r2SCAN run on Au4 In1 Sb3 in Cmmm, +0.75% (010) biaxial strain finished: unit-cell parameter a = 8.129 Å, length of lattice vector b = 11.31 Å, c-axis lattice parameter = 4.053 Å, mass density = 11.30 g/cm³, ⟨dNN⟩ = 2.826 Å, distance from gold to the closest atom in its first coordination shell = 2.821 Å
HSE06 run on Mg2 Pb3 S3 Se2 in Imm2, under 6 GPa pressure finished: unit-cell parameter a = 3.910 Å, length of lattice vector b = 5.677 Å, c-axis lattice parameter = 20.04 Å, mass density = 6.903 g/cm³, ⟨dNN⟩ = 2.695 Å, distance from selenium to the closest atom in its first coordination shell = 2.775 Å
HSE06 run on As2 Ba1 O6 in C2/c finished: unit-cell parameter a = 7.394 Å, length of lattice vector b = 17.84 Å, c-axis lattice parameter = 5.003 Å, mass density = 4.942 g/cm³, ⟨dNN⟩ = 1.847 Å, lattice parameter β (conventional cell) = 128.7 degrees
r2SCAN+D3(BJ) run on C14H12O8S4 in P-1 finished: unit-cell parameter a = 6.841 Å, length of lattice vector b = 7.753 Å, c-axis lattice parameter = 8.379 Å, mass density = 1.728 g/cm³, ⟨dNN⟩ = 1.249 Å, distance from sulfur to the closest atom in its first coordination shell = 1.736 Å; vs measured: a = 6.867, b = 7.878, c = 8.434 Å (single crystal, 100 K, single-crystal X-ray diffraction, on the paper's own axes)